Calculated properties

DFT-r2SCAN predicts that TiAlPbLaO6 (P42/mmc, tetragonal) (-3% biaxial strain parallel to (001), zero out-of-plane strain) has a computed minimum direct band gap of 2.487 eV. GW (G0W0 from PBE) predicts that TiGeC2 (P63mc, hexagonal) (biaxially strained by +1.6% in the (0001) plane) has a computed minimum direct band gap of 1.714 eV. HSE06@PBE gives AlGaO3 (Cm, monoclinic) (biaxially strained by +0.75% in the (001) plane) a computed minimum direct band gap of 5.061 eV. Experimentally, AlGaO3 (alloy, R-3c) has a band gap of 6.45 eV (film, XPS energy-loss onset). PBE+D3(BJ) predicts that AlB3N4 (Pmm2, orthorhombic) (at 3 GPa) has a computed minimum direct band gap of 2.606 eV.